| Crystal | Space group | System | Functional | Result | observed |
|---|---|---|---|---|---|
| GaO (gallium monoxide) | Immm | P = 8 GPa | r2SCAN meta-GGA | lowest optical phonon at the zone centre (negative if imaginary) 177.2 cm⁻¹; mean lattice thermal conductivity at 300 K 23.89 W/(m K); mean lattice thermal conductivity at 300 K with a single isotope of each element 24.14 W/(m K) | - |
| Ag<sub>2</sub>ZnSiSe<sub>2</sub>S<sub>2</sub> | Pc | - | DFT-LDA | mean electron mass 0.13 electron masses | - |
| orthorhombic antimony selenide | Pnma | (100) biaxial strain, ε = -2% | rVV10 | volume 28.4 Å³ per atom | unstrained Sb2Se3 (Pnma): volume 26.92 Å³/atom (diffraction) |
| GeSi4C5 | R3m | - | HSE06 hybrid DFT | calculated smallest direct gap 3.676 eV | - |
| YPt<sub>2</sub>Pd | P4/mmm | - | HSE06 hybrid DFT | lowest optical phonon at the zone centre (negative if imaginary) 113.5 cm⁻¹ | - |
| SrIn<sub>2</sub>O<sub>4</sub> (strontium indate) | Pnma | +1.2% axial strain in the [001] direction | GGA-PBEsol | static permittivity 14.6 | unstrained SrIn2O4 (Pnma): static permittivity 12.3 (polycrystal, 96.5% dense, microwave dielectric measurement) |
| CsNaZnS<sub>2</sub> | I-4m2 | - | GGA-PBEsol | calculated smallest direct gap 1.967 eV | - |
| Zr<sub>5</sub>TaAl<sub>3</sub>C<sub>3</sub> | Cm | - | r2SCAN meta-GGA | mean distance from Zr to its 3 nearest neighbours 2.298 Å; mean distance from Ta to its 3 nearest neighbours 2.160 Å | - |